Computed values

PBEsol gives BaFeRhP2 [I-4m2, No. 119] a N(E) within ~0.4 eV of EF of 0.504 states/eV per atom. LDA gives the (001) surface of CrSbS3 (chromium antimony trisulfide) [Pnma, No. 62] (slab thickness = 18.8 Å) a calculated E_gap of 0.47 eV. In experiments on bulk CrSbS3 (Pnma), the band gap is 0.9 eV (resistivity against temperature).